S2Ta, ultrathin sheet / DFT-PBEsol / density of states within about 0.2 eV of the Fermi level 0.492 states/eV per atom
TiSn3O8 (Immm), -3% uniaxial strain along [100] / PET-MAD-S 1.6 (machine-learned potential) (remark: without LO-TO splitting) / highest zone-center phonon 777 cm-1
C4TaV3 (P-6m2, #187) / DFT-PBE / density 6.941 g/cm³ / mean distance to the nearest neighbour 2.026 Å / lattice constant a 3.550 Å / lattice constant c 8.370 Å / mean distance from the V site to its 5 nearest neighbours 2.058 Å
bcc Sr, under biaxial strain of +1.6% in the (001) plane / DFT-PBE / calculated band gap 0.00 eV [experimental value: unstrained Sr (fcc, Fm-3m): band gap 0 eV (a metal, no gap)]
Cs2O3Pb (Cmc21, #36), pressure: 4 GPa / PBEsol+D3 / volume 20.1 Å³/atom
B4NbTi3 (Pm, #6) / MACE-MPA-0 (machine-learned potential) / formation energy -0.84 eV/atom
HgTe2Zn (R3m, #160) / DFT (LDA) / lowest optical phonon at the zone centre (negative if imaginary) 28.21 cm⁻¹
AsIn5P4 (I-4, #82) / GFN1-xTB (tight binding) / lowest optical phonon at the zone centre (negative if imaginary) 58.74 cm⁻¹
Ge2SeTe (Pmc21, #26), under biaxial strain of -1.2% in the (001) plane / rVV10 / volume 27.4 Å³/atom
HfNbO4 (P21/m, #11) / DFT-PBE / density 8.266 g/cm³ / mean distance to the nearest neighbour 2.065 Å / lattice constant a 5.362 Å / lattice constant b 3.339 Å / lattice constant c 7.851 Å / β of the conventional cell 106.5 °
SnSi2O6 (C2), +1.5% biaxial strain in the (001) plane / GW (G₀W₀@PBE) / calculated smallest direct gap 6.341 eV
CaCo3Ga8Lu2 (Immm, #71) / DFT-PBE / formation energy -0.45 eV/atom
Mo3ReS4Te4 (Pm, #6), under biaxial strain of +2.4% in the (001) plane / DFT (LDA) / calculated band gap 0.00 eV
N6TaV5 (P-6m2, #187) / PW91 / density of states within about 0.4 eV of the Fermi level 0.204 states/eV per atom
Ba3O9Ti2Zr (Amm2, #38), -1% [100] uniaxial strain / rigid-ion Morse (force field) (remark: doubtful) / volume 13.4 Å³/atom
GeO7Sc2Si (Cm, #8), under biaxial strain of +1.6% in the (010) plane / PET-OMAD-S (machine-learned potential) / volume 12.1 Å³/atom
Ga3LuTe4 (I422, #97) / DFT-r2SCAN / density of states within about 0.2 eV of the Fermi level 0.325 states/eV per atom
beta-CSi / WC (remark: doubtful: it includes the strain energy of another functional's geometry) / energy relative to the R3m structure 0.91 meV/atom
gray antimony (Sb) / LDA+SOC (remark: doubtful) / density of states within about 0.2 eV of the Fermi level 0.068 states/eV per atom
CsRbSnI6 (F-43m) / DFT-PBEsol / volume 42.4 Å³/atom
Cd5S3Se2 (R3m, #160), under biaxial strain of -1% in the (11-20) plane / DFT-PBEsol / electron effective mass 0.08 m_e
GaYBi2 (P3m1) / DFT-PBE / formation energy -0.09 eV/atom
CaClPSr (P4/mmm, #123) / WC / volume 26.4 Å³/atom
Ag3Cu3Sn2 (Pm, #6), biaxially strained by +1.5% in the (001) plane, cell otherwise fixed / PET-OMAD-S (machine-learned potential) / energy relative to the unstrained cell 4.734 meV/atom / mean in-plane stress, positive in tension 3.031 GPa
BiGeSbTe4 (R-3m, #166) / HSE03 / calculated smallest direct gap 0.656 eV [experimental value: band gap 0.2 eV (trigonal)]
Y2Ga3Al3N8 (Pm) / PET-OMAD-S (machine-learned potential) / shear modulus (Hill average) 103.0 GPa / Young's modulus (Hill average) 253.7 GPa / Poisson's ratio (Hill average) 0.232 / longitudinal speed of sound in a polycrystal 7.659 km/s / transverse speed of sound in a polycrystal 4.527 km/s / elastic Debye temperature 652.6 K
LaTiO3 (P3m1), on the lattice of LaScO3 / DFT-PBE / density of states at the Fermi level 0.495 states/eV per atom / spin polarisation near the Fermi level 99.56 % / largest spin moment on one atom 0.769 μB [experimental value: unstrained LaTiO3 (orthorhombic perovskite, GdFeO3-type, Pnma): ordered moment 0.57 μB (for Ti, neutron powder diffraction)]
wurtzite CdO, under biaxial strain of +1% in the (11-20) plane / DFT-PBEsol / lowest optical phonon at the zone centre (negative if imaginary) 52.99 cm⁻¹
CsCl-type BrCs, under biaxial strain of -1.2% in the (110) plane / DFT-PBEsol (remark: without LO-TO splitting) / highest zone-center phonon 78 cm-1 [experimental value: unstrained BrCs (Pm-3m): highest zone-centre phonon 76.39 cm⁻¹ (measured phonon dispersion)]
Al2GaN4Sc (Cm, #8) / DFT-PBEsol / lowest optical phonon at the zone centre (negative if imaginary) 171.8 cm⁻¹ / mean electronic relative permittivity 5.578 / long-wavelength refractive index (mean over directions) 2.362
C2Ge2Si3Zr (R3m, #160) / DFT-PBEsol / lattice constant a 3.068 Å / lattice constant c 43.74 Å / density 4.817 g/cm³ / mean distance to the nearest neighbour 2.144 Å
Nb3S8Ta (P2/m, #10), under biaxial strain of +1% in the (001) plane / GFN1-xTB (tight binding) / density of states within about 0.4 eV of the Fermi level 0.920 states/eV per atom